Benchmark for Cs3Mo6O2(PO4)2(P2O7)4 (P-1)

Volume
- measured: 14.70 Å³/atom (diffraction)
- calculated, r²SCAN+U: 14.94 Å³/atom